PET-OMAD-S (machine-learned potential) predicts that AsCdIZn [R3m] ((0001)-plane biaxial strain: -3%) has a volume of 29.2 A^3/atom. SevenNet-l3i5 (machine-learned potential) gives Al2As2Ba3Hf3 [P-4m2] a volume of 37.7 A^3/atom. Measurements on unstrained BiFeO3 (R3c) find a volume of 12.36 Å³/atom (296 K, diffraction). PBE gives α-BiFeO3 ((0001)-plane biaxial strain: +0.5%) a volume of 12.9 A^3/atom. PET-OMat-S (machine-learned potential) predicts that YCr5Fe7 [Imm2] (+2% biaxial strain in the (001) plane) has a volume of 12.8 A^3/atom. MACE-MPA-0 (machine-learned potential) gives CaCd2PSb [P3m1] a volume of 26.2 A^3/atom. PBE predicts that β-Ge3N4 [P63/m] (started as P63/m) has a volume of 12.9 A^3/atom. r²SCAN gives Cd2HgMg2Te6Zn [P1] a volume of 33.6 A^3/atom. PBEsol predicts that ScCu2InO4 [P-3m1] (+1.5% biaxial strain in the (0001) plane) has a volume of 13.3 A^3/atom. r²SCAN gives Ge4S2SeTe [Pmmm] a volume of 22.1 A^3/atom. PBE gives Co2Si2TiV [Pmn2_1] ((001)-plane biaxial strain: -0.75%) a volume of 12.4 A^3/atom. PBE+D3(BJ) predicts that HfSTe [P3m1] (uniaxial strain ∥ [11-20]: -2%) has a volume of 24.8 A^3/atom. r²SCAN predicts that Al2Ga3InP6 [P3m1] has a volume of 21.2 A^3/atom. In the lab, O2Si (P41212) shows a volume of 14.36 Å³/atom (301 K, diffraction). PBEsol predicts that α-cristobalite O2Si has a volume of 14.7 A^3/atom. PET-OMat-S (machine-learned potential) gives GeSiTaTi [Pm] a volume of 15.8 A^3/atom. PBEsol gives Ga5InN6 [P2/m] a volume of 10.0 A^3/atom. AM05 predicts that Se3W [P4/nmm] (remark: doubtful: it relaxed to a cell whose proportions differ from the given one's by over 8%) has a volume of 33.0 A^3/atom. PET-OMat-S+D3(BJ) (machine-learned potential) gives In2SeS [P3m1] (P3m1 order with 17% unlike pairs) a volume of 27.8 A^3/atom. TPSS predicts that NbO6Pb2Zr [P4/mmm] (uniaxial strain ∥ [001]: +2%) has a volume of 14.2 A^3/atom. EAM (force field) gives Au2CoCuPd2 [Pm] ((001)-plane biaxial strain: -2%) a volume of 14.3 A^3/atom. PBE+D3(BJ) predicts that TeSe5 [C2] (+1.2% biaxial strain in the (001) plane) has a volume of 25.9 A^3/atom. r²SCAN predicts that ordered CsCl0.5I0.5 [R-3m] has a volume of 50.3 A^3/atom. In experiments on SrSi2 (P4332), the volume is 23.26 Å³/atom (diffraction). PBEsol predicts that SrSi2 [P6/mmm] has a volume of 22.0 A^3/atom. In experiments on unstrained Zn3P2 (P42/nmc), the volume is 18.59 Å³/atom (diffraction). PET-OMAD-S+D3(BJ) (machine-learned potential) predicts that α-Zn3P2 [P42/nmc] (-2% biaxial strain in the (100) plane) has a volume of 16.8 A^3/atom. r²SCAN predicts that SrGa2 [P6/mmm] (-1.5% uniaxial strain along [1-100]) has a volume of 25.4 A^3/atom. PBEsol gives AlAs3GaIn [Imm2] a volume of 24.5 A^3/atom. LDA gives AgInCl4 [C2/m] (-0.75% biaxial strain in the (100) plane) a volume of 23.0 A^3/atom. r2SCAN+D3(BJ)+SOC predicts that ordered CdS0.25Se0.75 [R3m] has a volume of 27.5 A^3/atom. PET-MAD-S 1.6 (machine-learned potential) gives Au2CdLiPt4 [Pmmm] ((001)-plane biaxial strain: -1.2%) a volume of 15.9 A^3/atom. PET-OMAD-S (machine-learned potential) gives GaInN3Sc [P-3m1] a volume of 11.0 A^3/atom. GFN1-xTB (tight binding) gives AlB7N6P2 [Pm] (external pressure of 1 GPa) a volume of 10.7 A^3/atom. PBE+D3(BJ) gives MoSSe [P3m1] a volume of 18.4 A^3/atom. PBEsol gives Al4CoCuNi2 [Pmmm] a volume of 11.9 A^3/atom.